Calculated properties

Q: What does DFT (PBEsol) give for orthorhombic Sr3LaTaAl3O12 (Amm2)?
A: The theoretical band gap E_g is 0.0 eV.

Task: estimate the WC result for alpha-lithium iron phosphate (+1% biaxial strain in the (001) plane).
Answer: theoretical band gap E_g 0.2 eV

Task: estimate the PBE+D3(BJ) result for orthorhombic GaB5N3P3 (Amm2) (at 1.5 GPa).
Answer: theoretical band gap E_g 0.0 eV

Experimentally, unstrained Zr2Ir (I4/mcm) has a band gap of 0 eV (a metal, no gap).
Q: What does TPSS give for tetragonal Zr2Ir (I4/mcm) (+1% biaxial strain in the (001) plane)?
A: The theoretical band gap E_g is 0.0 eV.

In experiments on unstrained K2SiF6 (Fm-3m), the optical gap is 9.6 eV (powder, 7.3 K, exciton peak in synchrotron VUV luminescence excitation spectrum).
Task: estimate the HSE06@PBE result for K2SiF6 (Fm-3m) (+0.5% biaxial strain in the (111) plane).
Answer: theoretical band gap E_g 10.4 eV

Q: What does DFT (PBEsol) give for orthorhombic Ru2Rh (Cmcm) (-2.4% uniaxial strain along [100])?
A: The theoretical band gap E_g is 0.0 eV.

Q: What does DFT (PBE) give for half-Heusler TiPtGe (F-43m) (+0.5% biaxial strain in the (111) plane)?
A: The theoretical band gap E_g is 0.9 eV.

Task: estimate the HSE06@PBE result for a sheet of AsSbSTe2 (remark: doubtful: the k-points may have missed a band edge, or a crossing of bands).
Answer: theoretical band gap E_g 1.4 eV